{"compound": "yttrium orthoniobate", "space_group": "P2/c", "system": "-2% equibiaxial strain in (010)", "method": "GGA-PBEsol", "maximum distance from Y to its first-shell neighbors [Å]": 2.447, "(010) out-of-plane strain [%]": 1.941}
{"compound": "δ-niobium mononitride", "system": "under 9 GPa pressure", "method": "PET-OMat-S (machine-learned potential)", "remark": "without LO-TO splitting", "highest Γ-point phonon frequency [cm^-1]": 378}
{"compound": "cobalt monoaluminide", "space_group": "R3̄m", "method": "RPBE", "DOS within ~0.2 eV of E_F [states/eV per atom]": 0.892, "mean magnitude of the group velocity on the Fermi surface [10⁵ m/s]": 3.287, "spin polarisation near the Fermi level [%]": -48.17, "maximum site-projected spin moment [Bohr magnetons]": 0.808, "relative energy E_rel vs. the CsCl-type polymorph [meV atom⁻¹]": 342.6}
{"compound": "ordered Ge₀.₂₅Si₀.₇₅", "space_group": "P4̄m2", "system": "+3.6% equibiaxial strain in (100)", "method": "HSE06", "calculated direct band gap [eV]": 0.891}
{"compound": "MnFePtNi₅", "space_group": "Pmm2", "method": "PET-OMat-S (machine-learned potential)", "softest optical mode frequency at q = 0 (negative if unstable) [cm^-1]": 119.5}
{"compound": "Ti₂Al₃C₄", "space_group": "P6₃/mmc", "method": "GGA-PBEsol", "DOS within ~0.4 eV of E_F [states/eV per atom]": 0.163, "Voigt–Reuss–Hill shear modulus [GPa]": 149.4, "Young's modulus (Voigt–Reuss–Hill average) [GPa]": 360.0, "elastic modulus C11 [GPa]": 416.2, "elastic modulus C12 [GPa]": 146.7, "elastic modulus C13 [GPa]": 93.18}
{"compound": "MnCu₃", "space_group": "Cmmm", "system": "uniaxial strain ε = -0.75% along [010]", "method": "GGA-PBE", "remark": "not the ground state", "net magnetization [μ_B/atom]": 0.91}
{"compound": "carbon", "system": "sheet, uniaxial strain of +2.25% in the sheet plane, transverse to the shortest primitive vector", "method": "GGA-PBEsol", "mean nearest-neighbour (NN) spacing [Å]": 1.426, "thickness d from the bottommost to the topmost atom [Å]": 0.000, "shortest C nearest-neighbour distance [Å]": 1.426, "maximum distance from C to its first-shell neighbors [Å]": 1.446, "lateral strain ε_lat (in-plane) [%]": -0.369}
{"compound": "ordered WS₁.₅Se₀.₅", "space_group": "P3̄m1", "system": "+2.4% equibiaxial strain in (0001)", "method": "r²SCAN+rVV10", "softest optical mode frequency at q = 0 (negative if unstable) [cm^-1]": 15.97}
{"compound": "ordered Hf₀.₅Ti₀.₅Ge", "space_group": "Cmmm", "system": "fixed HfTiSi₂ cell", "method": "optB86b-vdW", "remark": "doubtful", "mean magnitude of the group velocity on the Fermi surface [10⁵ m/s]": 3.741}
{"compound": "bismite (bismuth trioxide)", "method": "GGA-PBEsol", "hole effective mass (harmonic mean over directions) [mₑ]": 1.258}
{"compound": "TbTe₂", "space_group": "P4/nmm", "system": "+0.75% equibiaxial strain in (001)", "method": "GGA-PBEsol", "lattice parameter along the a axis [Å]": 4.392, "c-axis length [Å]": 8.856, "calculated density [g/cc]": 8.050, "mean nearest-neighbour (NN) spacing [Å]": 3.140, "shortest Te nearest-neighbour distance [Å]": 3.106, "maximum distance from Te to its first-shell neighbors [Å]": 3.280}
{"compound": "SnSi2CGe2", "space_group": "I-4m2", "system": "+1.6% biaxial strain in the (001) plane, other dimensions held", "method": "r²SCAN", "remark": "doubtful", "DOS within ~0.2 eV of E_F [states/eV per atom]": 0.195, "strain-induced change in total energy [meV atom⁻¹]": 5.925}
{"compound": "platinum(IV) selenide", "system": "sheet, under an in-plane biaxial strain of +4.8%", "method": "GGA-PBEsol", "ionization potential [eV]": 5.59}
{"compound": "Ta₅Fe₄Sn₄", "space_group": "I4/m", "method": "GGA-PBE", "lattice parameter along the a axis [Å]": 10.41, "c-axis length [Å]": 4.303}
{"compound": "IrCo2Ni", "space_group": "P21/m", "method": "r²SCAN", "DOS within ~0.2 eV of E_F [states/eV per atom]": 0.893, "spin polarisation near the Fermi level [%]": -43.52, "maximum site-projected spin moment [Bohr magnetons]": 1.962}
{"compound": "Ga₂CS", "space_group": "R3m", "method": "GGA-PBE", "softest optical mode frequency at q = 0 (negative if unstable) [cm^-1]": 101.3}
{"compound": "VMoSi₄", "space_group": "F222", "method": "MACE-MPA-0 (machine-learned potential)", "softest optical mode frequency at q = 0 (negative if unstable) [cm^-1]": 174.3}
{"compound": "LiGaS2", "space_group": "P3m1", "expt.": "LiGaS2 (Pna21): band gap = 4.15 eV", "method": "PBE0", "calculated direct band gap [eV]": 2.367}
{"compound": "ordered Mg₀.₅Cd₂.₅As₂", "space_group": "P4̄2m", "method": "PET-OMAD-S (machine-learned potential)", "volume per atom [A^3/atom]": 25.1}
{"compound": "L21 AuCuZn₂", "method": "r²SCAN", "remark": "doubtful: it includes the strain energy of another functional's geometry", "formation energy from the elements [eV per atom]": -0.15}
{"compound": "MgCd₂O₃", "space_group": "Cmc2₁", "method": "GGA-PBEsol", "formation energy from the elements [eV per atom]": -1.59}
{"compound": "AlB2-type yttrium diboride", "system": "uniaxial strain ε = -3% along [112̄0]", "expt.": "unstrained YB2 (AlB2 type, P6/mmm): density = 5.07 g/cm³ (calculated from lattice constants, X-ray density); unstrained YB2 (P6/mmm): a = 3.29, c = 3.835 Å (diffraction)", "method": "GGA-PBEsol", "c-axis length [Å]": 3.848, "calculated density [g/cc]": 5.285, "mean nearest-neighbour (NN) spacing [Å]": 2.118, "shortest Y nearest-neighbour distance [Å]": 2.671, "maximum distance from Y to its first-shell neighbors [Å]": 2.695, "⟨ε_⊥⟩ [%]": 0.460}
{"compound": "wurtzite zinc(II) sulfide", "system": "-1% equibiaxial strain in (0001)", "method": "PBEsol+D3(BJ)", "strain-induced change in total energy [meV atom⁻¹]": 2.280, "mean in-plane stress (negative in compression) [GPa]": -1.677}